* SnAl7Ba2 (space group P-4m2, no. 115), using the Ba2Ga7Sn cell parameters: optPBE-vdW density of states within about 0.2 eV of the Fermi level 0.305 states/eV per atom
* CuTaSi (space group P6_3/mmc, no. 194), using the HfCuSi cell parameters: LDA (VWN) density of states within about 0.2 eV of the Fermi level 0.396 states/eV per atom
* A15 IrCr3, under 5 GPa: DFT-PBEsol density of states within about 0.2 eV of the Fermi level 1.430 states/eV per atom
* ZrLa (space group Pm-3m, no. 221), using the LaIn cell parameters: r2SCAN+SOC density of states within about 0.2 eV of the Fermi level 1.603 states/eV per atom, mean Fermi velocity 2.589 10⁵ m/s
* Zn4NiZr5 (space group P4/mmm, no. 123), +1.6% (001) biaxial strain: TASK (remark: doubtful: the average over energy may be far from the value at the Fermi level itself, and can even change the other way) density of states within about 0.2 eV of the Fermi level 0.657 states/eV per atom
* BaSbAs (space group P2_1/m, no. 11): AM05 (remark: doubtful) density of states within about 0.2 eV of the Fermi level 0.319 states/eV per atom
* Al2Ir (space group Fm-3m, no. 225): DFT (LDA) density of states within about 0.2 eV of the Fermi level 0.406 states/eV per atom, mean Fermi velocity 8.632 10⁵ m/s, shear modulus (Hill average) 43.83 GPa, Young's modulus (Hill average) 120.0 GPa, elastic constant C11 208.6 GPa, elastic constant C12 123.8 GPa
* Ni3Pt3Fe2 (space group Cm, no. 8): DFT-HSE06 density of states within about 0.2 eV of the Fermi level 0.363 states/eV per atom, spin polarisation near the Fermi level -27.13 %, largest spin moment on one atom 3.476 μB
* Pd4Mo (space group I4/m, no. 87), +2% (001) biaxial strain: DFT-r2SCAN density of states within about 0.2 eV of the Fermi level 0.777 states/eV per atom, energy relative to the unstrained cell 7.536 meV/atom, mean in-plane stress, positive in tension 3.939 GPa
* Ag2Sc3Si4 (space group C2/m, no. 12), using the Sc3Cu2Si4 cell parameters: DFT-r2SCAN density of states within about 0.2 eV of the Fermi level 0.303 states/eV per atom
* PtNiTa2 (space group Pmm2, no. 25), under 2 GPa: DFT-PBEsol density of states within about 0.2 eV of the Fermi level 0.957 states/eV per atom, mean Fermi velocity 3.224 10⁵ m/s
* Pt2Mo (space group Immm, no. 71), under 4 GPa: DFT-r2SCAN density of states within about 0.2 eV of the Fermi level 0.580 states/eV per atom, mean Fermi velocity 5.641 10⁵ m/s
* CoRhSr2Si2 (space group P-4m2, no. 115), +3.6% (001) biaxial strain: TM density of states within about 0.2 eV of the Fermi level 0.685 states/eV per atom
* Sn2CuZnO6 (space group R3, no. 146): DFT-r2SCAN density of states within about 0.2 eV of the Fermi level 0.462 states/eV per atom, spin polarisation near the Fermi level -100 %, largest spin moment on one atom 0.654 μB
* PuSb (space group Fm-3m), +2.25% biaxial strain in the (001) plane, other dimensions held: DFT-PBEsol density of states within about 0.2 eV of the Fermi level 4.362 states/eV per atom, mean Fermi velocity 0.651 10⁵ m/s, spin polarisation near the Fermi level 97.63 %, largest spin moment on one atom 5.032 μB, energy relative to the unstrained cell 15.95 meV/atom, mean in-plane stress, positive in tension 3.658 GPa [experimental value: PuSb (Fm-3m): ordered moment 0.75 μB (for Pu, at a low temperature, by neutron diffraction, on a single crystal)]
* VZn2Se4 (space group I-4, no. 82), under biaxial strain of +2.4% in the (001) plane, other dimensions fixed: DFT-PBEsol density of states within about 0.2 eV of the Fermi level 0.393 states/eV per atom, spin polarisation near the Fermi level 99.59 %, largest spin moment on one atom 1.077 μB, energy relative to the unstrained cell 5.734 meV/atom, mean in-plane stress, positive in tension 1.658 GPa
* Hf3FeRh2 (space group P4/mmm), -1.2% biaxial strain in the (001) plane: AM05 density of states within about 0.2 eV of the Fermi level 0.847 states/eV per atom, spin polarisation near the Fermi level 10.09 %, largest spin moment on one atom 0.839 μB
* Al6ScCa (space group P4/mmm, no. 123), -3% (001) biaxial strain: DFT-PBEsol density of states within about 0.2 eV of the Fermi level 0.345 states/eV per atom, energy relative to the unstrained cell 20.09 meV/atom, mean in-plane stress, positive in tension -6.149 GPa
* NiCa2N2 (space group C2/m, no. 12), +1% strain along the [010] axis, no transverse cell relaxation: optB88-vdW density of states within about 0.2 eV of the Fermi level 0.379 states/eV per atom
* Mg2AlSi2 (space group Immm), +1.6% uniaxial strain along [010]: DFT-HSE06 density of states within about 0.2 eV of the Fermi level 0.297 states/eV per atom, energy relative to the unstrained cell 2.111 meV/atom, uniaxial stress, positive in tension 2.306 GPa
* Pb2TeSe (space group P4/mmm, no. 123): r2SCAN+rVV10 density of states within about 0.2 eV of the Fermi level 0.639 states/eV per atom
* SnNiRu2 (space group P4/mmm, no. 123): HISS density of states within about 0.2 eV of the Fermi level 0.457 states/eV per atom, mean Fermi velocity 4.018 10⁵ m/s
* ZrLa2O2 (space group I4/mmm, no. 139): DFT-PBEsol density of states within about 0.2 eV of the Fermi level 1.562 states/eV per atom
* Ta2FeIr3 (space group Cmmm), on the lattice of V2FeIr3: DFT-r2SCAN density of states within about 0.2 eV of the Fermi level 0.402 states/eV per atom, shear modulus (Hill average) 202.9 GPa, Young's modulus (Hill average) 527.2 GPa, Poisson's ratio (Hill average) 0.299, longitudinal speed of sound in a polycrystal 5.894 km/s, transverse speed of sound in a polycrystal 3.156 km/s